Calculated properties

Experiment gives Cu2S (monoclinic low chalcocite, P21/c) a smallest direct gap of 1.47 eV (nanostructure, film, UV-visible reflectance). Calculations on Cu2S in Pn-3m with GW (G0W0 from PBE) yield a calculated smallest direct gap of 1.693 eV.